Simulation summary

Crystal; Symmetry; Case; Method; Calculated smallest valence-to-conduction band gap at the same k-point [eV]; experimental value
Ge₂SSe; Pm; -; rVV10; 1.183; Ge2SSe (alloy, Pnma): smallest direct gap = 1.38 eV (polarised absorption and photoreflectance)
Mg3Zn5O8; P3m1; P3m1 order with 25% unlike pairs; HSE03; 2.780; -
layered perovskite strontium orthotitanate; -; uniaxial ε_[100] = +2%, ε⊥ = 0; vdW-DF-cx; 2.144; -
Ge₃Si₃N₈; Pm; -; PBEsol+D3(BJ); 3.331; -